{"formula": "Ga₂HgS₂Se₂", "sg": "C2, no. 5", "case": "under an applied pressure of 1 GPa", "xc": "r²SCAN", "atomic volume [A^3/atom]": 23.9}
{"formula": "intermetallic Ti₄TaV₃Mn₂", "sg": "Amm2, no. 38", "xc": "HSE06", "atomic volume [A^3/atom]": 14.5}
{"formula": "KSnSb", "sg": "R3m", "xc": "LDA (VWN)", "remark": "doubtful: the gap is so narrow that the bands may be inverted", "hole effective mass (harmonic mean over directions) [m0]": 0.242}
{"formula": "InAl3P4", "sg": "P3m1", "xc": "r²SCAN", "wavenumber of the lowest-lying optical phonon at the Brillouin zone centre (negative if imaginary) [1/cm]": 61.09}
{"formula": "palladium diselenide", "sg": "Pbca, no. 61", "xc": "PBEsol", "longest center-to-vertex distance in the Pd coordination polyhedron [Å]": 2.576}
{"formula": "cesium cadmium zinc arsenide (CsCdZn₃As₃)", "sg": "Pmm2, no. 25", "xc": "r²SCAN", "wavenumber of the lowest-lying optical phonon at the Brillouin zone centre (negative if imaginary) [1/cm]": -75.28}
{"formula": "B20 ruthenium monosilicide", "case": "under uniaxial strain of +3% in the [001] direction", "xc": "HSE06", "computed smallest valence-to-conduction band gap at the same k-point [eV]": 0.801, "strain-induced change in total energy [meV/atom]": 7.723, "σ_uniaxial (tensile > 0) [GPa]": 6.261, "lab value": "unstrained RuSi (P213): band gap = 0.26 eV (electrical transport)"}
{"formula": "intermetallic V₃Cu₂", "sg": "I4/mmm, no. 139", "case": "under an applied pressure of 6 GPa", "xc": "PBEsol", "atomic volume [A^3/atom]": 12.0}
{"formula": "GaAlB2Sb4", "sg": "Cm", "xc": "SevenNet-0 (machine-learned potential)", "enthalpy of formation [eV atom⁻¹]": 0.21}
{"formula": "In2P2S2Te5Se", "sg": "P1", "xc": "r²SCAN", "average Te nearest-neighbor distance [Å]": 2.479}
{"formula": "strontium gallium phosphide (SrGaP)", "sg": "P3m1, no. 156", "xc": "BEEF-vdW", "atomic volume [A^3/atom]": 25.5}
{"formula": "ordered HfSnSe₂.₅S₁.₅", "sg": "Cm, no. 8", "xc": "rVV10", "enthalpy of formation [eV atom⁻¹]": -0.90}